Calculated properties

Li2BeF4 (lithium beryllium fluoride) (Ama2) | r2SCAN+rVV10 | heat of formation: -3.31 eV atom⁻¹ [experimental value: Li2BeF4 (R-3): formation enthalpy = -2273 kJ/mol (298 K, Kubaschewski's thermochemical tables)]